Simulation summary

HfNbSi in Ima2, No. 46 by revTPSS → DOS near E_F (about ±0.2 eV) 0.575 states/eV per atom
YAuAgIn in F-43m by optB86b-vdW → DOS near E_F (about ±0.2 eV) 0.378 states/eV per atom, average v_F 7.457 10⁵ m/s
Co2FeSi in Fm-3m, -3.6% uniaxial strain along [001], other dimensions held by HSEsol → DOS near E_F (about ±0.2 eV) 0.109 states/eV per atom, DOS spin polarization near E_F 100 %, maximum atom-resolved spin moment 3.271 Bohr magnetons, E_strained − E_unstrained 18.28 meV atom⁻¹, longitudinal stress in uniaxial tension (+) or compression (−) -15.29 GPa; vs experiment: unstrained Co2FeSi (L2_1 full Heusler, Fm-3m): ordered moment 2.6 μB (for Fe, 300 K, XMCD at L2)
Au2MgScSi2 in P-6m2, No. 187 by HSE06 hybrid DFT → DOS near E_F (about ±0.2 eV) 0.287 states/eV per atom, arithmetic mean of the Voigt and Reuss shear moduli 58.16 GPa, isotropic Young's modulus in the Voigt–Reuss–Hill (VRH) scheme 148.3 GPa, stiffness matrix element C11 220.7 GPa, stiffness matrix element C12 91.91 GPa, stiffness matrix element C13 60.80 GPa
SZr2 in P63/mmc, No. 194, +1.5% uniaxial strain along [0001] by OFR2 → DOS near E_F (about ±0.2 eV) 0.474 states/eV per atom, E_strained − E_unstrained 3.020 meV atom⁻¹, longitudinal stress in uniaxial tension (+) or compression (−) 3.153 GPa
HLiPt in P4/mmm, No. 123 by r2SCAN meta-GGA → DOS near E_F (about ±0.2 eV) 0.138 states/eV per atom, polarization-averaged intraband plasma energy 6.365 eV, ab-plane unscreened plasma frequency 6.783 eV, Drude plasma energy ħω_p along the c axis 5.432 eV, bulk resistivity × MFP, directional mean 13.61 10⁻¹⁶ Ω m², (ρλ)_ab 12.76 10⁻¹⁶ Ω m²
AlCuTi2 in Amm2, No. 38 by rev-vdW-DF2 → DOS near E_F (about ±0.2 eV) 1.251 states/eV per atom, average v_F 1.895 10⁵ m/s
GePb in C2/m, No. 12, at 2 GPa by TM → DOS near E_F (about ±0.2 eV) 0.134 states/eV per atom
CaCu2Sn2 in C2/m, No. 12, -1.5% uniaxial strain along [001] by OFR2 → DOS near E_F (about ±0.2 eV) 0.377 states/eV per atom, E_strained − E_unstrained 1.391 meV atom⁻¹, longitudinal stress in uniaxial tension (+) or compression (−) -1.408 GPa
CaCu2Pt3 in P6/mmm, No. 191, on the lattice of BaPt3Cu2 by DFT-LDA (remark: doubtful) → DOS near E_F (about ±0.2 eV) 0.575 states/eV per atom
Ba2O6SnTa in P4/mmm, No. 123, at 4 GPa by DFT-LDA → DOS near E_F (about ±0.2 eV) 0.172 states/eV per atom
CuHfIr in Cmcm, No. 63, +1.6% biaxial strain in the (010) plane, other dimensions held by HSE06 hybrid DFT → DOS near E_F (about ±0.2 eV) 0.466 states/eV per atom, E_strained − E_unstrained 10.62 meV atom⁻¹, mean in-plane normal stress in the tension-positive convention 6.279 GPa
BiPb2Sr in P4/mmm, No. 123, +1.6% biaxial strain in the (110) plane by LDA (VWN) (remark: doubtful) → DOS near E_F (about ±0.2 eV) 0.568 states/eV per atom
AgLaTe in P4/nmm, No. 129, -1.5% uniaxial strain along [100] by DFT (PBEsol) → DOS near E_F (about ±0.2 eV) 0.263 states/eV per atom, E_strained − E_unstrained 0.757 meV atom⁻¹, longitudinal stress in uniaxial tension (+) or compression (−) -0.547 GPa
InMnPd2 in Fm-3m, No. 225, at 5 GPa by rVV10+SOC → DOS near E_F (about ±0.2 eV) 0.489 states/eV per atom, maximum atom-resolved spin moment 3.758 Bohr magnetons, largest absolute orbital contribution to an atom's magnetic moment 0.015 Bohr magnetons; vs experiment: InMnPd2 (Fm-3m) at ambient pressure: ordered moment 4.3 μB (for Mn, by neutron diffraction)
Al7Nb in P2/m, No. 10 by DFT (PBEsol) (remark: doubtful) → DOS near E_F (about ±0.2 eV) 0.502 states/eV per atom
WMoIrPt in Pmmm by HSE06 hybrid DFT → DOS near E_F (about ±0.2 eV) 0.409 states/eV per atom, average v_F 6.288 10⁵ m/s
NSn4 in Cmmm, No. 65 by r2SCAN meta-GGA → DOS near E_F (about ±0.2 eV) 0.437 states/eV per atom
NiRh5 in P4/mmm, No. 123 by r2SCAN meta-GGA → DOS near E_F (about ±0.2 eV) 1.339 states/eV per atom
Ge3Y in Cmcm, No. 63, +1% uniaxial strain along [010] by optB86b-vdW → DOS near E_F (about ±0.2 eV) 0.308 states/eV per atom
CuPt2Zr in I4/mmm, No. 139 by vdW-DF3-opt2 → DOS near E_F (about ±0.2 eV) 0.389 states/eV per atom, average v_F 5.456 10⁵ m/s
Ti3Mo2 in R-3m, +2% biaxial strain in the (0001) plane, other dimensions held by DFT (PBEsol) → DOS near E_F (about ±0.2 eV) 1.290 states/eV per atom, E_strained − E_unstrained 14.39 meV atom⁻¹, mean in-plane normal stress in the tension-positive convention 7.083 GPa
RuIn2 in Fddd, at 3 GPa by DFT (PBEsol) → DOS near E_F (about ±0.2 eV) 0.126 states/eV per atom
CoFeTa4 in I422, No. 97 by optB88-vdW → DOS near E_F (about ±0.2 eV) 1.027 states/eV per atom
L12 Pd3Ti by HSE06 hybrid DFT → DOS near E_F (about ±0.2 eV) 0.304 states/eV per atom, average v_F 3.101 10⁵ m/s
NbO6Pb2Ti in P4/mmm, No. 123, +2% biaxial strain in the (001) plane by HISS → DOS near E_F (about ±0.2 eV) 0.208 states/eV per atom, E_strained − E_unstrained 11.96 meV atom⁻¹, mean in-plane normal stress in the tension-positive convention 7.411 GPa
IrPt2Zn in Cmmm, No. 65, on the lattice of Pt2NiZn by HSE12s → DOS near E_F (about ±0.2 eV) 0.431 states/eV per atom, average v_F 7.167 10⁵ m/s
Al2Sb2Sr in R-3m, No. 166 by LDA (VWN) → DOS near E_F (about ±0.2 eV) 0.038 states/eV per atom
AgAl in P213, No. 198 by DFT-LDA → DOS near E_F (about ±0.2 eV) 0.209 states/eV per atom
TiVRu2Si4 in P4/mmm, on the lattice of TiVNi2Si4 by HSE06 hybrid DFT → DOS near E_F (about ±0.2 eV) 0.386 states/eV per atom, DOS spin polarization near E_F -8.53 %, maximum atom-resolved spin moment 1.635 Bohr magnetons
Al2WZn in I-4m2, No. 119, at 5 GPa by MS2 → DOS near E_F (about ±0.2 eV) 0.131 states/eV per atom
LaSn2 in P-3m1, No. 164 by SG4 → DOS near E_F (about ±0.2 eV) 0.674 states/eV per atom, average v_F 5.354 10⁵ m/s, polarization-averaged intraband plasma energy 4.886 eV, ab-plane unscreened plasma frequency 5.243 eV, Drude plasma energy ħω_p along the c axis 4.078 eV, bulk resistivity × MFP, directional mean 13.56 10⁻¹⁶ Ω m²